We ran r2SCAN, harmonic on tetragonal Si4 Ti5 (P41212) and found that its highest frequency in the r²SCAN phonon dispersion is 469 cm-1, its r2SCAN frequency of the softest cell-doubling mode (imaginary shown as negative) is 61 cm-1, its edge wavenumber ratio ν_high/ν_low for the first gap in the r2SCAN lattice vibration spectrum (1 in the absence of a gap) is 1.04 and its volumetric heat capacity at 298 K in the harmonic approximation (r2SCAN) is 2.334 MJ/(m³·K). We ran r2SCAN on tetragonal C4 Nb1 Ta4 (I4/m) and found that its V/N is 12 Å3/atom. When Ru3Rh7 (P-6m2) is calculated with r2SCAN, the shear elastic modulus is 165 GPa and the elastic modulus is 417 GPa. When full-Heusler Co2FeAl is calculated with r2SCAN+DMFT at 600 K with a fixed double counting, the relative resistivity variation (assumed scattering rate 1/τ → 0.1/τ) is 6 %, the thermoelectric power factor S²σ of the paramagnetic phase at 600 K from DMFT is 2.8 μW/(cm K²) and the paramagnetic DMFT electronic thermal conductivity at 600 K is 8.8 W/m-K. When Ba2HfS4 (I4/mmm) is calculated with r2SCAN+rVV10, the formation energy is -2.3 eV per atom. When monoclinic O7 W2 Y2 (C2/m) is calculated with r2SCAN+U (remark: without LO-TO splitting), the ω_max(Γ) is 788 cm-1. When rhombohedral In1 S3 Si1 (R-3) is calculated with HSE06, the calculated bandgap energy is 2.3 eV. We ran r2SCAN+U, with HSE06's ε∞ on warwickite-type MgFeO(BO3) and found that its low-frequency dielectric constant is 12. When the (211) surface of B2 IrAl (Pm-3m) is calculated with r2SCAN, the surface energy σ is 2.3 J m-2. When alpha-NaAlO2 (R-3m) is calculated with r2SCAN, the total magnetic moment per atom is 0.0 μ_B/atom. When trigonal Ba1 Bi2 O6 (P-31m) is calculated with Meep, on r2SCAN with the gap of HSE06, the ER of the wire-grid polarizer (WGP) at 193 nm is 12.8 dB and the transmission of the wire grid at 193 nm is 48 %. We ran HSE06 on rhombohedral Ba2 Bi1 Nb1 O6 (R-3) and found that its calculated Eg^dir is 3.18 eV. Experimentally, Ba2 Bi1 Nb1 O6 (double perovskite, R-3) has a smallest direct gap of 3.24 eV (film, UV-vis transmission and reflection).